Calculated properties

[DD-r²SCANH] M'-YTaO4 (P2/c): theoretical largest E_g near the Fermi energy = 6.654 eV, theoretical E_gap (HOMO-LUMO) = 6.654 eV [expt.: optical gap = 5.1 eV (at an unstated temperature, from absorption and luminescence, on a powder)]